Computed values

titanium oxide TiO2 in Fd-3m / RPBE / bulk elastic modulus 88 GPa [expt.: TiO2 (rutile, P42/mnm): bulk modulus 224 GPa]
magnesium cadmium zinc selenide MgCdZn2Se4 in P3m1 / SevenNet-l3i5 (machine-learned potential) / bulk elastic modulus 48 GPa
nickel chromium oxide NiCrO4 in Pnma / SevenNet-0 (machine-learned potential) / bulk elastic modulus 19 GPa
cinnabar-type HgTe / r²SCAN / bulk elastic modulus 13 GPa [expt.: HgTe (F-43m): bulk modulus 42.3 GPa]
tantalum niobium carbide Ta3NbC4 in Cmmm / PET-OMat-S (machine-learned potential) / bulk elastic modulus 309 GPa
magnesium cobalt oxide MgCoO2 in R-3m / PET-OMat-S (machine-learned potential) / bulk elastic modulus 145 GPa
GaAl5P2Sb4 in Cm / PET-OMat-S (machine-learned potential) / bulk elastic modulus 56 GPa
ZrSiO4 in F-43m / PBE+U / bulk elastic modulus 103 GPa [expt.: ZrSiO4 (zircon, I41/amd): bulk modulus 227 GPa (single crystal, 298 K, assumed K' of 6.5; data considered anomalous, high-pressure X-ray diffraction)]